Calculated properties

crystal & symmetry & system & observed & method & remark & result \\
\hline
CsRb2RhO4 & I-4m2 & -1% uniaxial strain along [001] & - & r²SCAN & - & volume 21 Å³/atom \\
tin selenide & P2$_{1}$/m, monoclinic & - & - & HSE & doubtful & mean electron effective mass 0.22 m_e \\
C7H5NS5 & P-1 & -1.5% uniaxial strain along [100] & - & HISS & - & calculated smallest direct gap 2.187 eV \\
Ba$_{4}$Au$_{2}$O & P2$_{1}$/m, monoclinic & - & - & r²SCAN & - & density of states within about 0.4 eV of the Fermi level 0.663 states/eV per atom \\
LaTlInBiSe4 & P2/m & - & - & TM & - & formation energy -0.9 eV/atom \\
rutile iridium oxide & - & - & a = 4.499, c = 3.155 Å (rutile), density = 11.7 g/cm³ (tetragonal, 298 K) & r²SCAN & - & lattice constant a 4.487 Å; lattice constant c 3.162 Å; density 11.70 g/cm³; mean distance to the nearest neighbour 1.958 Å; shortest distance from O to its first shell of neighbours 1.958 Å; longest distance from O to its first shell of neighbours 1.994 Å \\
CdZn$_{4}$O$_{5}$ & I4/mmm, tetragonal & +2% (001) biaxial strain, out-of-plane dimension fixed & - & HSE & - & calculated band gap 1.4 eV \\
Na2BaSiSe4 & I-42m & - & - & rVV10 & - & hole mass (harmonic mean over directions) 0.990 m_e \\
LuSiNO$_{2}$ & Imma, orthorhombic & in the unit cell of LuTiNO$_{2}$ & - & B1WC & - & onset of strong absorption (10 per μm) 4.487 eV; reflectance at 589 nm 15.60 %; refractive index at 589 nm 2.306; extinction coefficient at 589 nm 0.000; refractive index at 193 nm 2.850; extinction coefficient at 193 nm 0.959 \\
BaSr$_{4}$La$_{4}$ & I4/mmm, tetragonal & - & - & SevenNet-l3i5 (machine-learned potential) & - & bulk modulus 21 GPa \\
Nb2Se & P4/nmm & - & Nb2Se (C2/m): volume = 18.51 Å³/atom (diffraction) & GFN1-xTB (tight binding) & doubtful: it relaxed to a cell whose proportions differ from the given one's by over 8% & volume 17 Å³/atom \\
CdZn3O4 & Cm & - & - & r²SCAN & - & hole mass (harmonic mean over directions) 0.471 m_e \\
BeAs2 & C2/c & -1.6% biaxial strain in the (001) plane & - & r²SCAN & - & hole mass (harmonic mean over directions) 0.199 m_e; energy relative to the unstrained cell 4.687 meV/atom; mean in-plane stress, positive in tension -2.506 GPa \\
CdZn$_{7}$O$_{8}$ & P3m1, trigonal & - & - & LDA & - & calculated band gap 0.2 eV \\
LuNbS4 & C2/c & - & - & PBEsol+DMFT & - & largest lasting moment of a d shell in the paramagnet 0.017 μB; largest instantaneous moment of a d shell 1.632 μB \\
Ni$_{4}$Au$_{3}$ & I4/mmm, tetragonal & - & - & PET-OMat-S (machine-learned potential) & - & elastic constant C44 63.06 GPa; Poisson's ratio (Hill average) 0.405; longitudinal speed of sound in a polycrystal 3.819 km/s; transverse speed of sound in a polycrystal 1.529 km/s; elastic Debye temperature 214.8 K \\
MnCo$_{2}$Zn & Fm$\bar{3}$m, cubic & - & - & PET-OMat-S (machine-learned potential) & - & volume 11 Å³/atom \\
TiPt2Al5 & I4/mmm & -2.4% uniaxial strain along [100] & - & r²SCAN & - & density of states within about 0.2 eV of the Fermi level 0.285 states/eV per atom; energy relative to the unstrained cell 5.133 meV/atom; uniaxial stress, positive in tension -4.597 GPa \\
Ni$_{3}$AgSn$_{2}$Sb & Cm, monoclinic & +1.5% (100) biaxial strain & - & r²SCAN & - & lattice constant a 11.91 Å; lattice constant b 4.186 Å; lattice constant c 5.129 Å; density 8.737 g/cm³; mean distance to the nearest neighbour 2.546 Å; shortest distance from Ni to its first shell of neighbours 2.503 Å \\
NaBaCdBi & P4/nmm, tetragonal & - & - & PET-OMat-S (machine-learned potential) & - & volume 35 Å³/atom \\
Hg$_{2}$Cd$_{3}$SSe$_{4}$ & R3m, rhombohedral & in the unit cell of Hg$_{2}$Zn$_{3}$SSe$_{4}$ & - & HSE & - & calculated smallest direct gap 0.847 eV \\
MnBAsO & Pmc2$_{1}$, orthorhombic & - & - & rMS-RPBEl & - & net magnetic moment 0.0 μB/atom \\
CrIr$_{2}$Co & Pmmn, orthorhombic & - & - & PBEsol+DMFT & - & largest lasting moment of a d shell in the paramagnet 0.260 μB; largest instantaneous moment of a d shell 1.994 μB; mass enhancement of the quasiparticles 1.297 \\
molybdenum disilicide & P6$_{4}$22, hexagonal & in the unit cell of TaSi$_{2}$ & - & HSE & - & calculated band gap 0.6 eV \\